Q: What does r²SCAN give for SrLu3AlSiO9 in P21/c?
A: The volume is 13.3 Å³/atom.

Task: estimate the r²SCAN result for Ti9Ge2N8 in P-3m1.
Answer: volume 10.6 Å³/atom

Q: What does r²SCAN give for the magnesium vanadium oxide MgV2O4 in I41/amd?
A: The volume is 10.6 Å³/atom.
As measured, MgV2O4 (Fd-3m) has a volume of 10.66 Å³/atom (diffraction).

Q: What does r²SCAN give for the lithium silver bismuth antimonide Li8Ag4BiSb3 in P-43m?
A: The volume is 18.4 Å³/atom.

Task: estimate the r²SCAN result for the rubidium vanadium molybdenum oxide RbV3Mo2O14 in Cm.
Answer: volume 15.6 Å³/atom

Task: estimate the r²SCAN result for ordered ZnSb1.5As0.5 in P21/c.
Answer: volume 28.8 Å³/atom

Q: What does r2SCAN+rVV10 give for the cesium copper telluride CsCuTe in P63/mmc?
A: The volume is 32.9 Å³/atom.

Task: estimate the r2SCAN+rVV10 result for GeSb2Te4 in Cmmm (without spin polarization).
Answer: volume 31.8 Å³/atom

Task: estimate the r²SCAN result for the dysprosium rhenium oxide Dy6ReO12 in P21/c.
Answer: volume 13.6 Å³/atom

Q: What does r2SCAN+rVV10 give for the tin fluoride SnF3 in C2/c?
A: The volume is 14.7 Å³/atom.

Q: What does r2SCAN+rVV10 give for ScHf3Zr2CuTe2 in Pnma?
A: The volume is 21.1 Å³/atom.

Task: estimate the HSE06+D3 result for the lithium aluminum germanide LiAlGe3 in Pnma.
Answer: volume 19.3 Å³/atom

Task: estimate the r2SCAN+rVV10 result for the tin niobium oxide SnNb2O6 in C2/c.
Answer: volume 12.9 Å³/atom
In the lab, SnNb2O6 (C2/c) shows a volume of 12.87 Å³/atom (diffraction).

Q: What does r²SCAN give for the nickel gallium germanide Ni2GaGe in Pmm2 (without spin polarization)?
A: The volume is 13.9 Å³/atom.

Q: What does r2SCAN+rVV10 give for MoO2 in P63/mmc?
A: The volume is 11.2 Å³/atom.
As measured, MoO2 (P21/c) has a volume of 10.96 Å³/atom (diffraction).

Q: What does r2SCAN+U give for gillespite I (BaFeSi4O10)?
A: The volume is 14.4 Å³/atom.
In experiments on it, the volume is 14.19 Å³/atom (diffraction).

Q: What does r2SCAN+rVV10 give for the thallium tantalum telluride Tl3TaTe4 in I-43m?
A: The volume is 35.6 Å³/atom.

Task: estimate the r²SCAN result for Y2Sc2Te3Se2S2 in P-1.
Answer: volume 27.4 Å³/atom

Task: estimate the r²SCAN result for boehmite (AlO(OH)) in Cmc21.
Answer: volume 8.0 Å³/atom
In the lab, it shows a volume of 8.16 Å³/atom (diffraction).

Q: What does r2SCAN+U give for the magnesium hafnium vanadium oxide Mg9HfV3O14 in Pm?
A: The volume is 10.0 Å³/atom.

Task: estimate the r²SCAN result for the palladium phosphide PdP in P63/mmc.
Answer: volume 15.7 Å³/atom

Q: What does r2SCAN+rVV10 give for ordered LiIn0.5Al0.5Si in I-42d?
A: The volume is 18.5 Å³/atom.

Task: estimate the r2SCAN+rVV10 result for the sodium beryllium antimonide NaBeSb in P63/mmc.
Answer: volume 22.6 Å³/atom
Experiment gives it a volume of 23.10 Å³/atom (diffraction).

Q: What does optB86b-vdW give for HfGeSi in Cmcm?
A: The volume is 17.0 Å³/atom.